At the hybrid DFT (HSE06) level, the (110) facet of Cd3HgSe4 [Pmc21, #26] (d_slab = 11.3 Å) shows a calculated band gap of 1.89 eV.
According to CAM-B3LYP, NaS2Sb [C2/m, #12] has a calculated band gap of 4.09 eV. Experimentally, NaS2Sb (monoclinic, C2/c) has a band gap of 1.73 eV (powder, 300 K, UV-Vis diffuse reflectance).
According to DFT (r2SCAN), CoNi2Pt2 [C2, #5] has a calculated band gap of 0.00 eV.
According to DFT-PBEsol, Y3TiO6 [R3] has a calculated band gap of 0.00 eV.
At the DFT (r2SCAN) level, a (001) film of RuGaO4 (about 8 Å thick ({101} on the underlying tetragonal axes), with Se for the outermost O) shows a calculated band gap of 0.00 eV.
According to hybrid DFT (HSE06), Mg6S5Se [C2/m] has a calculated band gap of 3.54 eV.
At the HISS+SOC level, a sheet of Hf2SSe3 [P2/m] (2 layers) shows a calculated band gap of 1.44 eV. As measured, bulk Hf2SSe3 (alloy, P-3m1) has a band gap of 1.35 eV (300 K, optical absorption edge).
According to hybrid DFT (HSE06), the (001) surface of CuPSe [Pnma] (8.0 Å film) has a calculated band gap of 0.00 eV.
At the hybrid DFT (HSE06) level, a (010) slab of BiCsRbTl (slab thickness of about 9 Å, indexed in the ordered cell, Rb atoms nearest the surface replaced with K) shows a calculated band gap of 0.00 eV.
At the hybrid DFT (HSE06) level, a (001) slab of RhTa (approximately 11 Å in thickness, {0001}-oriented in the parent hexagonal frame, copper in place of the outermost rhodium) shows a calculated band gap of 0.00 eV.
At the vdW-DF3-opt1 level, BiCaClO2 [P21/m, #11] shows a calculated band gap of 3.62 eV.
At the DFT (LDA) level, the (110) facet of Ge2Si3 [C2/c, #15] (hydrogen-terminated film, 14.0 Å thick) shows a calculated band gap of 0.88 eV.